Compound; Space group; System; Functional; Result; measured
Zn₃Te₂Se; Cc; -; a learned potential, quasi-harmonic to first order, on a structure that the potential relaxed and DFT didn't; "average linear thermal expansion coefficient at 300 K (machine-learning potential) 7.3 10⁻⁶/K; average coefficient of linear thermal expansion between 300 and 1000 K from a machine-learned interatomic potential 7.7 10⁻⁶/K; Grüneisen parameter γ at 300 K (MLIP) 0.83; (∂P/∂T)_V at 300 K from a machine-learned interatomic potential 1.25 MPa/K"; -
Rh₅Ti₃; Pbam; -; r²SCAN; enthalpy of formation -0.8 eV per atom; -
La3SbO7; Cmcm; -; HSE; enthalpy of formation -3.0 eV per atom; -
Bi₈Se₃; R3̄m; -; rev-vdW-DF2; total magnetic moment per atom 0.0 μB per atom; -
inverse Heusler CoMn₂Si(110) slab; -; -; r²SCAN; γ_surf 1.9 J m-2; -
Co₅Fe₂Ti; Pbam; -; r²SCAN; "G-modulus 79 GPa; Young's modulus of elasticity 207 GPa"; -
CrB-type NbB; Cmcm; (001) surface; r²SCAN; γ_surf 3.3 J m-2; -
scheelite-type calcium molybdate; -; -; HSE; calculated electronic band gap 4.8 eV; band gap 3.79 eV (tetragonal scheelite, powder, UV-vis diffuse reflectance)